At the vdW-DF-cx level, Zr3NiCu2Al3 in P-62m shows a density of states within about 0.4 eV of the Fermi energy of 0.586 states/eV per atom.
According to PET-OMat-S (machine-learned potential), Sb substituting for P in CuPS3 in P42/mnm (1 in 8) has a substitution energy E_sub of 0.94 eV.
At the LDA level, a 2D sheet of NbCoTe2 in P3m1 (1-layer) (remark: doubtful) shows an ionization energy of 5.05 eV.
At the HSE12 level, Y5AsSb4 in I4/mmm shows a density of states within about 0.2 eV of the Fermi energy of 0.058 states/eV per atom.
According to PBEsol, a (110) slab of TiV2Ir in Ama2 (film thickness 5.9 Å) has a vacuum work function of 4.13 eV.
At the HSE06 level, In substituting for Zn in CaCu8Zn4 in C2/m (1 in 8) shows a density of states within about 0.4 eV of the Fermi energy of 0.288 states/eV per atom.
At the r2SCAN level, Pb substituting for Mn (Pb_Mn) in hexagonal MnCoGe in P6_3/mmc (on 1 of 12 sublattice sites) shows a cell parameter a of 4.091 Å, a c-axis lattice parameter of 5.444 Å and a volume change per atom of 3.358 %.
At the PBEsol+DMFT level, Co substituting for Fe in V5MoFe2 in I4/mmm (25% Co) shows a largest lasting magnetic moment of any d shell in the paramagnetic regime of 0.461 μ_B and a maximum instantaneous local moment of a d shell of 1.877 μ_B.
At the LDA level, a neutral As antisite on the Sb site (As_Sb) in In4As3Sb in P1 (32-atom host supercell) shows a calculated energy gap between occupied and unoccupied states of 0.000 eV.
At the HSE06 level, TiNbGaC in P-6m2 shows a density of states within about 0.4 eV of the Fermi energy of 0.238 states/eV per atom.
At the HSE06 level, Li2RaSiS4 in I-42m shows a calculated E_g^dir of 3.848 eV.
According to PET-OMAD-S (machine-learned potential), a neutral Cu antisite on the Ag site (Cu_Ag) (site 1 of 3) in Ag3CuIn8 in P422 (24-atom supercell, elemental reference states) has a ΔE_f of 0.08 eV.
According to HSE03, Ta substituting for Ti (site 2 of 3) in Ti10Ge7 in P-31m (1 in 20) has a density of states within about 0.4 eV of the Fermi energy of 0.532 states/eV per atom.
According to r²SCAN+rVV10, a neutral Se vacancy (site 4 of 6) in Pt4SSe6Te in Cm (24-atom cell) has a mean radial shift ⟨Δr⟩ of the defect's first neighbours (negative if inward) of 0.035 Å and a max. displacement of host atoms of 0.075 Å.
According to r2SCAN, the (10-11) surface of Ir2Cu3 in R-3m (9.2 Å film) has a surface energy γ of 2.35 J/m^2.
According to HSE06, a (100) slab of Hf2IrSi2 in Immm (film thickness 3.8 Å) has a density of states within about 0.2 eV of the Fermi energy of 0.608 states/eV per atom.
At the LDA level, the (100) surface of NiBi in Cmcm (7.4 Å film) shows a density of states within about 0.2 eV of the Fermi energy of 0.801 states/eV per atom.
At the r²SCAN+SOC level, a (100) slab of In2AlN2As in Imm2 (film thickness 7.3 Å) shows a surface energy γ of 0.97 J/m^2.
According to PBEsol, iron digermanide (FeGe2) in P4_2/mnm has an elastic modulus C44 of 73.80 GPa and a ν (Hill average) of 0.291.
Experiment gives bulk ZrSe2 (P-3m1) a smallest direct gap of 1.61 eV. At the HSE06@PBE level, a (100) slab of zirconium diselenide (ZrSe2) in Pca2_1 (film thickness 6.7 Å) shows a calculated E_g^dir of 1.885 eV.
In the lab, RuI3 (phase not stated) shows a formation enthalpy of -65.7 kJ/mol (298 K). According to PET-OMAD-S (machine-learned potential), RuI3 in R-3 (remark: doubtful: it includes the strain energy of another functional's geometry) has a heat of formation of -0.24 eV/atom.
According to HSE12s+SOC, a (100) slab of In4AlP2Sb3 in C2 (film thickness 14.6 Å) has a calculated E_g^dir of 1.315 eV.
At the r2SCAN level, Fe2Sb2SeS in P-1 (remark: doubtful) shows a hole conductivity effective mass (directional harmonic mean) of 1.527 m₀.
According to PBEsol, the (110) surface of CoPt2 in I4/mmm (9.6 Å film) has a vacuum work function of 5.40 eV.
According to r2SCAN, a neutral Ca interstitial (Ca_i) in Ca2ZrSnN4 in P2/m (32-atom supercell, elemental reference states) (remark: doubtful) has a ΔE_f of 6.68 eV.
At the PET-OMAD-S (machine-learned potential) level, SrCaIr4In4 in Cmmm shows a K_0 of 107 GPa.
According to HSE06, a neutral Ga antisite on the Ir site (Ga_Ir) in Ti3Ir2CuGaAl2 in Amm2 (27-atom supercell, elemental reference states) (remark: doubtful: it includes the strain energy of another functional's geometry) has a ΔE_f of 1.96 eV.
According to HSE12s, Ag4Cu in R-3m has a calculated bandgap of 0.00 eV.
According to r2SCAN, B substituting for C (next to 4 Si) in Ta2TiSi2C5 in P3m1 (1 in 15) has a density of states within about 0.4 eV of the Fermi energy of 0.248 states/eV per atom.
According to LDA, a (100) slab of Pd4Au5 in I4/mmm (film thickness 4.3 Å) (remark: doubtful) has a density of states within about 0.2 eV of the Fermi energy of 0.856 states/eV per atom.
At the optB86b-vdW level, a neutral Sn interstitial (Sn_i) in Pb4SnSe4Te in Cm (30-atom supercell, elemental reference states) (remark: doubtful: it includes the strain energy of another functional's geometry) shows a ΔE_f of 2.26 eV.
According to PBEsol, Se substituting for Te (Se_Te) (site 3 of 5) in Ge7S2Te5 in Cm (on 1 of 15 sublattice sites) has a calculated largest gap near E_F of 0.459 eV and a calculated energy gap between occupied and unoccupied states of 0.459 eV.